DFT results

DFT (r2SCAN) run on Au6Zn12Ga (R-3) finished: enthalpy of formation = -0.15 eV per atom
DFT (r2SCAN) run on RbAgSO4 (P31c) finished: enthalpy of formation = -1.50 eV per atom
r2SCAN+U+rVV10 run on MnIn2Cl2F2 (C2/m) finished: enthalpy of formation = -1.78 eV per atom
r2SCAN+rVV10 run on K2BiInBr6 (R3) finished: enthalpy of formation = -1.26 eV per atom
DFT (r2SCAN) run on MgP4 (P21/c) finished: enthalpy of formation = -0.40 eV per atom
DFT (r2SCAN) run on La2Ni4IrSb3 (P-4m2) finished: enthalpy of formation = -0.61 eV per atom
r2SCAN+rVV10 run on CsNaCeBr6 (P-31c) finished: enthalpy of formation = -1.83 eV per atom
DFT (r2SCAN) run on TlNiNpS3 (P21/m) finished: enthalpy of formation = -1.17 eV per atom
r2SCAN+rVV10 run on La5BiAs4 (R-3m) finished: enthalpy of formation = -1.71 eV per atom
DFT (r2SCAN) run on BaLa5In3 (P-62m) finished: enthalpy of formation = -0.47 eV per atom
r2SCAN+rVV10 run on HgH2S (C2/m) finished: enthalpy of formation = -0.06 eV per atom
DFT (r2SCAN) run on La6AgAl5 (Cmmm) finished: enthalpy of formation = -0.35 eV per atom
r2SCAN+rVV10 run on K2Mn3Te4 (Ibam) finished: enthalpy of formation = -0.89 eV per atom
r2SCAN+U run on Sr4Mn3O10 (I4/mmm) finished: enthalpy of formation = -2.61 eV per atom
DFT (r2SCAN) run on Ca4Ag3Zn (Pmm2) finished: enthalpy of formation = -0.29 eV per atom
DFT (r2SCAN) run on Mg2Pt4B (Cmmm) finished: enthalpy of formation = -0.64 eV per atom
r2SCAN+rVV10 run on SbOF (Pnma) finished: enthalpy of formation = -1.89 eV per atom
r2SCAN+rVV10 run on BiSbTe3 (P21/m) finished: enthalpy of formation = -0.16 eV per atom
r2SCAN+rVV10 run on Rb2NaAmBr6 (Fm-3m) finished: enthalpy of formation = -1.89 eV per atom
DFT (r2SCAN) run on Mg2Ir5InB2 (P4/mbm) finished: enthalpy of formation = -0.47 eV per atom
r2SCAN+U run on KHg2Np3Cl12 (C2/m) finished: enthalpy of formation = -1.85 eV per atom
r2SCAN+rVV10 run on K3MnPu2Se6 (C2/m) finished: enthalpy of formation = -1.56 eV per atom
DFT (r2SCAN) run on monoclinic Dy2O3 finished: enthalpy of formation = -3.88 eV per atom; vs experimental value: Dy2O3 (Ia-3): formation enthalpy = -1864 kJ/mol, or -3.863 eV/atom (powder, 298.15 K, assessed combustion and solution calorimetry)
DFT (r2SCAN) run on Nb3W2Mo3 (Immm) finished: enthalpy of formation = -0.07 eV per atom